Simulation summary

- SnGe₂O₆ [C2/c], -0.5% equibiaxial strain in (001): PET-MAD-S 1.6 (machine-learned potential) V/N 13.1 Å³ per atom
- ZnSiN₂ [P6̄m2]: DFT-LDA V/N 11.2 Å³ per atom
- rutile TeO₂: r2SCAN meta-GGA V/N 14.4 Å³ per atom; vs measured: volume 14.50 Å³/atom (diffraction)
- CaSnO₃ [R3m]: DFT-LDA V/N 12.9 Å³ per atom; vs measured: CaSnO3 (Pm-3m): volume 10.97 Å³/atom (diffraction)
- Al₄N₃P [P6̄m2]: PBE+D3(BJ) V/N 17.2 Å³ per atom
- W₃ZrN₄ [P3m1]: PET-OMat-S (machine-learned potential) V/N 12.7 Å³ per atom
- Ba₂ZrTiO₆ [P4/mmm]: SevenNet-l3i5 (machine-learned potential) V/N 14.3 Å³ per atom
- Na2CO3 [C2/m]: PET-OMat-S+D3(BJ) (machine-learned potential) V/N 11.4 Å³ per atom; vs measured: volume 11.56 Å³/atom (295 K, diffraction)
- D022 ZrAl₃: PET-MAD-S 1.6 (machine-learned potential) V/N 17.4 Å³ per atom
- rock-salt VC, 12 GPa: DFT (PBE) V/N 8.6 Å³ per atom; vs measured: VC (Fm-3m) at ambient pressure: volume 9.14 Å³/atom (diffraction)
- Ga₃TeSe₂ [Cm]: PBE+D3(BJ) V/N 26.3 Å³ per atom
- TaSi₂CGe₂ [P3m1]: PET-OMAD-S (machine-learned potential) V/N 15.3 Å³ per atom
- Mg₄ZrTiO₈ [C2/m], ε_[001] = +4.5%, uniaxial: DFT (PBEsol) V/N 11.4 Å³ per atom
- In3AlN4 [R3m]: DFT (PBEsol) V/N 14.2 Å³ per atom
- alpha-Ga₄GeO₈, -2% equibiaxial strain in (010): MACE-MPA-0 (machine-learned potential) V/N 11.0 Å³ per atom; vs measured: unstrained Ga4GeO8 (C2/m): volume 10.84 Å³/atom (diffraction)
- Ni₂GaAl [P4/mmm]: MACE-MPA-0 (machine-learned potential) V/N 12.2 Å³ per atom
- L21 YbAu₂In, -1.5% equibiaxial strain in (111): DFT (PBEsol) V/N 19.6 Å³ per atom; vs measured: unstrained YbAu2In (Fm-3m): volume 20.18 Å³/atom (diffraction)
- zinc-blende GaSb [F-43m]: LAK V/N 30.7 Å³ per atom
- cubic BaCl2 [Fm-3m], +1% uniaxial strain along [001]: MACE-MPA-0 (machine-learned potential) V/N 34.3 Å³ per atom; vs measured: unstrained BaCl2 (Fm-3m): volume 32.95 Å³/atom (diffraction)
- Th₂Tl [I4/mcm]: SevenNet-l3i5 (machine-learned potential) V/N 31.3 Å³ per atom
- HfGeO₄ [Cmmm], -3% equibiaxial strain in (001): DFT (PBE) V/N 11.0 Å³ per atom; vs measured: unstrained HfGeO4 (I41/a): volume 10.34 Å³/atom (diffraction)
- β-Ge₃N₄, +1% equibiaxial strain in (0001): PET-OMat-S (machine-learned potential) V/N 12.9 Å³ per atom
- Cu3Mn4BiO12 [Im-3]: PBE+U V/N 10.4 Å³ per atom
- Pb₂ZrTiO₆ [Pmm2]: DFT-LDA V/N 13.2 Å³ per atom
- La₂O₃ [P3̄m1], -2.4% equibiaxial strain in (101̄0): DFT-LDA V/N 15.2 Å³ per atom; vs measured: unstrained La2O3 (Ia-3): volume 18.62 Å³/atom (diffraction)
- Hg6SSe4Te [P3m1]: Stillinger-Weber (force field) V/N 28.4 Å³ per atom
- Zn₂SeTe [Pm]: PET-OMat-S+D3(BJ) (machine-learned potential) V/N 25.3 Å³ per atom
- columbite TiO₂, +2.4% equibiaxial strain in (010): GFN1-xTB (tight binding) V/N 9.4 Å³ per atom; vs measured: unstrained TiO2 (P42/mnm): volume 10.41 Å³/atom (diffraction)
- Mg3SSe2 [P3m1]: DFT (PBEsol) V/N 24.9 Å³ per atom
- cubic perovskite BaZrO₃, ε_[111] = -2%, uniaxial: RPBE V/N 15.4 Å³ per atom; vs measured: unstrained BaZrO3 (Pm-3m): volume 14.73 Å³/atom (diffraction)
- TiZrO₄ [I4̄m2]: DFT (PBE) V/N 13.1 Å³ per atom
- Re2Cr [P-3m1], +1.2% biaxial strain in the (10-10) plane: DFT (PBE) V/N 14.3 Å³ per atom